Calculated properties

Li2MnTe2 (R3m); r2SCAN; formation enthalpy: -0.85 eV per atom
ThHfO4 (I41/a); r2SCAN; formation enthalpy: -3.92 eV per atom
ordered Na0.5Li1.5O (#129); r2SCAN; formation enthalpy: -1.82 eV per atom
Hf2Si3As (#63); r2SCAN; formation enthalpy: -0.66 eV per atom
GeW18S35 (#156); vdW-DF3-opt2; formation enthalpy: -0.84 eV per atom
CsLiNi12Sb2O18 (P-1); r2SCAN+U; formation enthalpy: -1.40 eV per atom
TlGaSe2 (I4/mcm); r2SCAN+rVV10; formation enthalpy: -0.67 eV per atom
TcRe4C3 (#187); r2SCAN; formation enthalpy: -0.05 eV per atom
Ag2Se (Cmcm); r2SCAN; formation enthalpy: -0.08 eV per atom [lab value: Ag2Se (P212121): formation enthalpy = -9 kcal/mol (298 K)]
Ga7Zn3Ge3N13 (#173); r2SCAN; formation enthalpy: -0.47 eV per atom
CsBa7Ir12O38 (#1); r2SCAN; formation enthalpy: -1.50 eV per atom
Zn2Ge3Ta2O13 (#2); r2SCAN; formation enthalpy: -2.18 eV per atom
Ga6Rh6Sr5 (#229); r2SCAN; formation enthalpy: -0.51 eV per atom
Cu9O10 (P-1); r2SCAN+U+rVV10; formation enthalpy: -0.71 eV per atom
TcBi3SrLi2O13 (#147); vdW-DF-cx; formation enthalpy: -1.47 eV per atom
Co20Mn18ZrTh (#87); r2SCAN; formation enthalpy: -0.13 eV per atom
PaSiSe (#139); r2SCAN; formation enthalpy: -1.11 eV per atom
TlScInO2 (R-3m); r2SCAN; formation enthalpy: -2.13 eV per atom
BiO4N (#2); optB86b-vdW; formation enthalpy: -0.83 eV per atom
SrCdSiS4 (I-4); r2SCAN+rVV10; formation enthalpy: -1.30 eV per atom
Y2Cu2O5 (Pnma); r2SCAN+U; formation enthalpy: -2.51 eV per atom [lab value: Y2Cu2O5 (Pna21): formation enthalpy = -2210 kJ/mol (powder, 298.15 K)]
Bi7SbO12 (#6); r2SCAN; formation enthalpy: -1.28 eV per atom
Zn3Ni8GeSi12 (#216); r2SCAN; formation enthalpy: -0.33 eV per atom
double perovskite TiMnLa2O6; r2SCAN+U; formation enthalpy: -3.39 eV per atom